Mg2Y Laves phase: calculated and measured properties

### Lattice constant c
| source | value | notes |
|---|---|---|
| DFT-r2SCAN | 9.854 Å | calculated |
| DFT-PBEsol | 9.736 Å | calculated |
| expt. | 9.8 Å | MgZn2 type |
| expt. | 9.752 Å | diffraction |

### Formation energy
| source | value | notes |
|---|---|---|
| DFT-PBEsol | -0.081 eV/atom | calculated |
| PET-MAD-S 1.6 (machine-learned potential) | -0.13 eV/atom | calculated |
| DFT-PBE | -0.093 eV/atom | calculated |
| SevenNet-0 (machine-learned potential) | -0.094 eV/atom | calculated |
| DFT-r2SCAN | -0.108 eV/atom | calculated |
| PET-OMat-S (machine-learned potential) | -0.084 eV/atom | calculated |
| expt. | -36.01 kJ/mol, or -0.1244 eV/atom | formation enthalpy, calorimetry |
| expt. | -42.61 kJ/mol, or -0.1472 eV/atom | formation enthalpy, calorimetry |

### Volume
| source | value | notes |
|---|---|---|
| DFT-PBE | 26.06 Å³/atom | calculated |
| DFT-r2SCAN | 26.07 Å³/atom | calculated |
| DFT-PBEsol | 25.33 Å³/atom | calculated |
| MEAM (force field) | 25.55 Å³/atom | calculated |
| PET-OMat-S (machine-learned potential) | 25.94 Å³/atom | calculated |
| SevenNet-0 (machine-learned potential) | 25.99 Å³/atom | calculated |
| PET-MAD-S 1.6 (machine-learned potential) | 26.28 Å³/atom | calculated |
| expt. | 25.47 Å³/atom | diffraction |
| expt. | 25.65 Å³/atom | diffraction |